Crystal & Symmetry & measured & Theory & Result \\
\hline
monoclinic PuBr4 & C2/c & - & r2SCAN+rVV10 & formation energy -1.5 eV/atom \\
orthorhombic BaSrAs3 & Cmmm & - & r2SCAN+rVV10 & unscreened plasma energy of free electrons 2.74 eV; least unscreened plasma energy over polarisations 1.72 eV; lowest plasmon 11.58 eV; sunlight absorbed by an opaque piece 62 %; daylight through a 10 nm film 62 %; width of hyperbolic range 0.16 eV \\
orthorhombic CsNbSe3 & Cmc21 & - & r2SCAN+rVV10 & hole mass (along b) 0.81 m_e; hole mass (along c) 0.81 m_e; hole mass (along a) 0.88 m_e \\
tetragonal LiAcOI2 & P4/nmm & - & r2SCAN+rVV10 & energy above hull 10 meV/atom; cohesive energy 4.64 eV/atom; density 6.04 g/cm³; formation energy with spin-orbit coupling -2.386 eV/atom \\
LaNi2AsP & P4/nmm & - & DFT (r2SCAN) & mean Bader basin volume (La) 19.6 Å³; mean Bader basin volume (Ni) 12.6 Å³; mean Bader basin volume (As) 17.8 Å³; mean Bader basin volume (P) 18.3 Å³ \\
monoclinic K3Na3CuBr8 & C2/m & - & r2SCAN+rVV10 & formation energy -1.5 eV/atom \\
triclinic C8H5BrO4 & P-1 & volume 11.15 Å³/atom (150 K, diffraction) & r2SCAN+rVV10 & volume 11 Å³/atom \\
tetragonal Y2ZrGa9 & P4/mmm & - & DFT (r2SCAN) & elastic constant (C11) 143 GPa; elastic constant (C12) 52.3 GPa; elastic constant (C13) 52.0 GPa; elastic constant (C33) 141 GPa; elastic constant (C44) 36.1 GPa; elastic constant (C66) 35.1 GPa \\